LaHg$_{2}$ (space group P6/mmm), (0001)-plane biaxial strain: -2% by r2SCAN (remark: without LO-TO splitting) => ω$_{max}$(Γ) 130 cm⁻¹
InGaZnO$_{4}$ (space group R3m), (0001)-plane biaxial strain: +2.4% by SCAN => calculated lowest direct bandgap 1.605 eV; vs experimental value: unstrained InGaZnO4 (R-3m): band gap = 3.27 eV (powder, optical gap)